Q: What does PET-MAD-S 1.6+D3(BJ) (machine-learned potential) give for epsilon-InSe (ε_[0001] = -3%, uniaxial)?
A: The volume is 28.7 Å³ per atom.

Q: What does HSE06 give for Hf2RhPt3 (space group No. 99)?
A: The calculated band gap is 0.00 eV.

Task: estimate the LDA result for ReB2-type RuB2 (ε_[0001] = +2%, uniaxial) (remark: doubtful).
Answer: energy relative to the unstrained cell 8.235 meV/atom

Task: estimate the PBEsol result for LaYTa2O8 (space group No. 3).
Answer: electron effective mass 1.63 electron masses

Q: What does v2-sregTM give for Sn2Pb2S2TeSe (space group No. 6)?
A: The electron effective mass is 0.28 electron masses.

Task: estimate the PBEsol result for K2CdSiTe4 (space group I-42m) (+1.2% shear strain between [110] and [001]).
Answer: energy relative to the unstrained cell 0.114 meV/atom and shear stress 0.096 GPa

Q: What does PBEsol give for CuSi2 (space group No. 225)?
A: The volume is 14.7 Å³ per atom.

Task: estimate the HSE06 result for Sc4SnC2Sb (space group No. 187) (remark: doubtful: it includes the strain energy of another functional's geometry).
Answer: formation energy -0.86 eV per atom

Q: What does SCAN+rVV10 give for ThSi2-type YSi2 (space group No. 141) (+1.5% isotropic strain within the (110) plane)?
A: The volume is 19.3 Å³ per atom.
When unstrained YSi2 (P6/mmm) is measured, the volume is 17.71 Å³/atom (diffraction).

Task: estimate the mTASK result for Al3PAs2 (space group No. 156) (+2.4% isotropic strain within the (0001) plane).
Answer: calculated smallest direct gap 3.612 eV

Q: What does PBEsol give for Ca2Pt3Rh (space group R-3m)?
A: The phonon-limited resistivity at 300 K is 15.7 μΩ cm.

Task: estimate the PET-OMat-S (machine-learned potential) result for YPdP (space group No. 194).
Answer: elastic constant C44 45.28 GPa, Poisson's ratio (Hill average) 0.321, longitudinal speed of sound in a polycrystal 5.146 km/s, transverse speed of sound in a polycrystal 2.641 km/s and elastic Debye temperature 330.2 K

Task: estimate the HSE06 result for chalcopyrite BeSiN2.
Answer: calculated band gap 4.89 eV

Q: What does B3PW91 give for YCuTe2 (space group No. 164)?
A: The volume is 26.4 Å³ per atom.

Q: What does HISS give for Mo2Ru2CoIrSi6 (space group No. 42) ([010], [001] shear strain component = +3.6%)?
A: The density of states within about 0.4 eV of the Fermi level is 0.294 states/eV per atom, the energy relative to the unstrained cell is 3.243 meV/atom and the shear stress is 2.017 GPa.

Task: estimate the PET-OMAD-S (machine-learned potential) result for IrPt2 (space group P-3m1).
Answer: bulk modulus 292 GPa